{"compound": "Al4Ni3", "space_group": "#12", "system": "-2.4% biaxial strain parallel to (100)", "method": "PET-OMAD-S (machine-learned potential)", "volume [Å³ per atom]": 13.8}
{"compound": "CuGaO2", "space_group": "#107", "system": "under an applied pressure of 8 GPa", "method": "r2SCAN+D3(BJ)", "volume [Å³ per atom]": 11.4, "observed": "CuGaO2 (R-3m) at ambient pressure: volume = 11.32 Å³/atom (diffraction)"}
{"compound": "STi", "space_group": "#187", "method": "GGA-PBEsol", "volume [Å³ per atom]": 14.3, "observed": "STi (R-3m): volume = 14.86 Å³/atom (diffraction)"}
{"compound": "ScGe2SbTe5", "space_group": "P3m1", "method": "rVV10", "volume [Å³ per atom]": 30.5}
{"compound": "OPtTe", "space_group": "#156", "method": "rVV10", "volume [Å³ per atom]": 17.4}
{"compound": "Zr4NbN5", "space_group": "I4/mmm", "method": "MACE-MPA-0 (machine-learned potential)", "volume [Å³ per atom]": 12.0}
{"compound": "CdMg2O4Zn", "space_group": "#123", "system": "+1.5% biaxial strain parallel to (001)", "method": "SevenNet-l3i5 (machine-learned potential)", "volume [Å³ per atom]": 11.2}
{"compound": "BiO3Ti", "space_group": "#221", "method": "MACE-MPA-0 (machine-learned potential)", "volume [Å³ per atom]": 12.5}
{"compound": "Ba2BiO6Y", "space_group": "#123", "method": "GGA-PBEsol", "volume [Å³ per atom]": 15.9, "observed": "Ba2BiO6Y (Fm-3m): volume = 15.73 Å³/atom (diffraction)"}
{"compound": "AsAuO2", "space_group": "#166", "method": "GGA-PBEsol", "volume [Å³ per atom]": 14.2}
{"compound": "HgPbSe2", "space_group": "#156", "method": "r²SCAN", "volume [Å³ per atom]": 34.3}
{"compound": "GeO4Sn", "space_group": "#164", "system": "under an applied pressure of 2 GPa", "method": "PET-OMAD-S (machine-learned potential)", "volume [Å³ per atom]": 23.9}
{"compound": "HfPtS4", "space_group": "#10", "method": "PBE+D3(BJ)", "volume [Å³ per atom]": 19.7}
{"compound": "AsGa2InSb2", "space_group": "#119", "method": "r²SCAN", "volume [Å³ per atom]": 28.7}
{"compound": "AgSnN", "space_group": "P63mc", "method": "GGA-PBEsol", "volume [Å³ per atom]": 15.9}
{"compound": "AlAs5Ga5P", "space_group": "#156", "system": "uniaxial [1-100] strain of +0.5%", "method": "GGA-PBE", "volume [Å³ per atom]": 23.3}
{"compound": "CdSe2Sn", "space_group": "#187", "method": "r2SCAN+rVV10", "volume [Å³ per atom]": 33.9}
{"compound": "La3N3O4Ta2", "space_group": "#119", "system": "uniaxial [110] strain of -0.75%", "method": "r²SCAN", "volume [Å³ per atom]": 14.1}
{"compound": "Ni2O4Si", "space_group": "#227", "method": "GGA-PBEsol", "volume [Å³ per atom]": 9.2, "observed": "volume = 9.30 Å³/atom (296 K, diffraction)"}
{"compound": "Ir4GeSi3", "space_group": "R3", "method": "DFT-LDA", "volume [Å³ per atom]": 13.4}
{"compound": "CaMg2Sb2", "space_group": "#164", "method": "PET-OMAD-S (machine-learned potential)", "volume [Å³ per atom]": 27.7, "observed": "volume = 28.51 Å³/atom (diffraction)"}
{"compound": "AsB", "space_group": "#194", "system": "+1.5% biaxial strain parallel to (0001)", "method": "DFT-LDA", "volume [Å³ per atom]": 18.0, "observed": "unstrained AsB (F-43m): volume = 13.63 Å³/atom (diffraction)"}
{"compound": "Ge5SiSn4", "space_group": "#44", "method": "GGA-PBE", "volume [Å³ per atom]": 28.4}
{"compound": "CaMgO2", "space_group": "#166", "system": "+1% biaxial strain parallel to (11-20)", "method": "GGA-PBEsol", "volume [Å³ per atom]": 11.6}